Compound & Symmetry & Method & V/N [Å³ per atom] & measured \\
\hline
TiP (titanium phosphide) & #194 & PBEsol & 15 & - \\
Cd₃Cl₄F₂ & #139 & PBE+D3 & 28 & - \\
MgSe₂Zn & #8 & PBE & 25 & - \\
ferroelectric lithium niobate & - & PBEsol & 11 & volume = 10.63 Å³/atom (293 K, diffraction) \\